DFT results

Calculations on Al3As2Sb (space group #119) (+0.75% uniaxial strain parallel to [001]) with r2SCAN meta-GGA yield a volume per atom of 25 Å³/atom.
Calculations on CaFCl (space group #129) with DFT (PBE) yield a volume per atom of 18 Å³/atom. As measured, it has a volume of 17.23 Å³/atom (diffraction).